## orthorhombic SiS2, +3.6% uniaxial strain along [100]
r2SCAN+rVV10 results
calculated minimum vertical band gap: 3.382 eV

## cubic SrF2 [Fm-3m], at 6 GPa
GW (G₀W₀@PBE) results
calculated minimum vertical band gap: 10.70 eV

## zinc-blende GaAs, at 8 GPa
PBE results
calculated minimum vertical band gap: 0.920 eV
experimental value: GaAs (cubic, F-43m) at ambient pressure: band gap = 1.4 eV (298 K)

## ScGaN2 [P3m1], +1% biaxial strain in the (0001) plane
PBE results
calculated minimum vertical band gap: 2.061 eV

## ZrPtGe [F-43m], +2% biaxial strain in the (111) plane, other dimensions held
PBE0@PBE results
calculated minimum vertical band gap: 2.876 eV

## BeTe [F-43m, no. 216]
mBJ results
calculated minimum vertical band gap: 4.174 eV
experimental value: smallest direct gap = 4.1 eV (298 K)

## YKS2 [R-3m, no. 166]
rVV10 results
calculated minimum vertical band gap: 2.919 eV

## ordered Si0.5Sn0.5 [P-6m2, no. 187], +2.25% biaxial strain in the (0001) plane, other dimensions held
MS2 results
calculated minimum vertical band gap: 0.327 eV

## CsCl-type CsBr [Pm-3m, no. 221], at 2 GPa
GW (G₀W₀@PBE) results
calculated minimum vertical band gap: 6.727 eV
experimental value: CsBr (Pm-3m) at ambient pressure: band gap = 7.3 eV

## zinc-blende CdSe [F-43m, no. 216]
HSE06 results
calculated minimum vertical band gap: 1.239 eV
experimental value: band gap = 1.7 eV (sphalerite, 300 K, direct)

## half-Heusler ScPdSb [F-43m]
HSE06 results
calculated minimum vertical band gap: 1.506 eV

## GaYN2 [P-4m2, no. 115], at 5 GPa
r2SCAN results
calculated minimum vertical band gap: 2.278 eV

## cubic CdCsCl3, at 1.5 GPa
PBE0 results
calculated minimum vertical band gap: 4.257 eV
experimental value: CdCsCl3 (P63/mmc) at ambient pressure: optical gap = 4.75 eV (optical absorption)

## O3-ScNaO2 [R-3m, no. 166]
PBE results
calculated minimum vertical band gap: 4.776 eV

## GeSi5 [I-4m2, no. 119]
PBE results
calculated minimum vertical band gap: 0.622 eV

## cooperite (PtS)
HSE03 results
calculated minimum vertical band gap: 1.458 eV
experimental value: optical gap = 0.8 eV (298 K)